[PBE] WC-type NbN, (11-20) slab, 4.4-Å-thick slab: density of states within about 0.2 eV of the Fermi energy = 0.883 states/eV per atom
[r2SCAN] Sb8PTe11, isolated sheet (remark: doubtful): work function Φ = 5.14 eV
[LDA] In4Sb3P (space group P-43m): cell volume per atom = 31.3 Å³ per atom
[PET-OMAD-S (machine-learned potential)] orthorhombic SnGe3 (space group Fmm2), As_Sn, 1 in every 8 substituted: substitutional energy = 0.25 eV
[HSE06] zinc-blende ZnSe (space group F-43m), (110) surface, 12.0 Å film: CBM depth below vacuum = 3.41 eV [observed: electron affinity = 4.12 eV ((110) face, photoemission ionisation energy minus band gap)]
[PBE] trigonal Si2CGe (space group P3m1), (11-20) slab, 5.1-Å-thick slab (remark: doubtful: it includes the strain energy of another functional's geometry): surface energy = 0.57 J m⁻²
[PBE] β-Y2Si2O7, (110) slab, 10.8-Å-thick slab: theoretical minimum direct band gap = 4.222 eV
[PBEsol] tetragonal Hf3Ge2 (space group P4/mbm), (100) slab, 3.6-Å-thick slab: surface energy = 2.40 J m⁻²
[MACE-MPA-0 (machine-learned potential)] cubic ScAl3N4 (space group Pm-3m): cell volume per atom = 9.5 Å³ per atom
[PBE] orthorhombic LaS (space group Immm): cell volume per atom = 25.6 Å³ per atom [observed: LaS (Fm-3m): volume = 25.08 Å³/atom (diffraction)]
[SCAN] trigonal InGaAlAs3 (space group P3m1), (11-20) slab, 10.4-Å-thick slab: theoretical energy band gap = 1.11 eV
[PBE+D3(BJ)] monoclinic ZrPtSe3Te (space group Cm), isolated sheet, 2-layer-thick film: cleaving energy = 0.46 J m⁻²
[rVV10] ThGeO4 (space group I41/amd), (110) surface, 12.8 Å film: ionization energy = 7.17 eV
[PBE] orthorhombic Cu3Sn (space group Pmmn), (100) slab, 8.7-Å-thick slab: surface energy = 0.84 J m⁻²
[PET-OMat-S (machine-learned potential)] orthorhombic MgZn3O4 (space group Amm2): cell volume per atom = 12.9 Å³ per atom
[LDA] rhombohedral PtCu4 (space group R-3m), V_Pt^{0}, Cu-rich case, periodic cell with 35 atoms: defect formation energy = 1.23 eV